According to MACE-MPA-0 (machine-learned potential), magnesium aluminum oxide (Mg₂Al₂O₅) (space group P6₃/mmc, No. 194) has a C44 of 63.16 GPa, a Poisson's ratio from the Hill-averaged bulk and shear moduli of 0.353, a speed of sound (longitudinal, polycrystalline) of 8.657 km/s, a S-wave velocity of the polycrystalline material of 4.126 km/s and a θD^el of 630.6 K. According to r2SCAN meta-GGA, a free-standing 2D crystal of copper chloride (CuCl₂) (-1.2% in-plane uniaxial strain perpendicular to the shortest lattice vector) (remark: doubtful) has a computed band gap of 0.82 eV. According to DFT (PBEsol), Cs3NbO4 (space group Imm2) (+0.75% biaxial strain in the (001) plane) has an electron effective mass m* of 0.53 m_0. At the DFT-LDA level, Li₂TlAsS₄ (space group I4̄2m, No. 121) shows a volume per atom of 20.6 Å^3/atom. At the HSE06 hybrid DFT level, ordered K₀.₅Rb₀.₅UO₃ (space group Fm3̄m, No. 225) (ε_[111] = +2%, uniaxial) (remark: doubtful: the result may have an error that comes from the set-up or the analysis) shows a median photon energy of the optical transitions of 10.34 eV. According to DFT-LDA, Ba2PtCu (space group P21/m) has a N(E) within ~0.2 eV of EF of 0.623 states/eV per atom and an energy per atom referenced to the R3m structure of 5.41 meV atom⁻¹. According to rev-vdW-DF2, indium gallium aluminum sulfide (InGaAlS₃) (space group Cm, No. 8) has a hole effective mass mh* harmonically averaged over directions of 0.966 m_0. At the OFR2 level, hafnium zirconium vanadium selenide (HfZrVSe₆) (space group P312, No. 149) shows a total magnetic moment per atom of 0.13 Bohr magnetons per atom. According to PET-OMat-S (machine-learned potential), W2Mo2CrN5 (space group P3m1) (P3m1 order with 4% unlike pairs) has a volume per atom of 9.9 Å^3/atom. According to SOGGA, RhPt₅Al₄ intermetallic (space group P4/mmm, No. 123) (remark: doubtful) has a N(E) within ~0.2 eV of EF of 0.676 states/eV per atom. At the r2SCAN meta-GGA level, ZrFe₄Al₈ intermetallic (space group I4/mmm, No. 139) (under an applied pressure of 5 GPa) shows a volume per atom of 13.6 Å^3/atom. According to DFT (PBEsol), cesium silver cadmium selenide (CsAgCdSe₂) (space group I4̄m2, No. 119) has a C13 of 17.39 GPa, a C33 of 37.63 GPa, a C44 of 12.14 GPa, a median photon energy of the optical transitions of 4.646 eV, a Poisson's ratio from the Hill-averaged bulk and shear moduli of 0.292 and a speed of sound (longitudinal, polycrystalline) of 2.752 km/s. According to DFT (PBEsol), ZrGeO₄ (space group I4₁/amd, No. 141) has a θD^el of 581.3 K. At the r2SCAN meta-GGA level, ordered NaCdAs₀.₅P₀.₅ (space group P4̄m2, No. 115) shows a volume per atom of 22.4 Å^3/atom. At the PBEsol+DMFT level, zinc rhodium silicide (ZnRhSi₂) (space group P4/nmm, No. 129) shows a largest lasting magnetic moment of any d shell in the paramagnetic regime of 0.040 μB, a largest instantaneous d-shell magnetic moment of 1.114 μB and a quasiparticle mass renormalisation of 1.022. As measured, CuCrO4 (Cmcm) has a = 5.439, b = 8.972, c = 5.89 Å (CrVO4 structure type, orthorhombic, 300 K, Cmcm setting, x-ray powder diffraction, on the paper's own axes). According to r2SCAN meta-GGA, copper chromium oxide (CuCrO₄) (space group Cmcm, No. 63) (remark: doubtful: this method may have relaxed the cell to another structure than the given one) has a unit-cell edge length a of 5.510 Å, a lattice parameter b of 8.069 Å, a lattice constant c of 6.270 Å and a crystal density of 4.278 g/cm^3.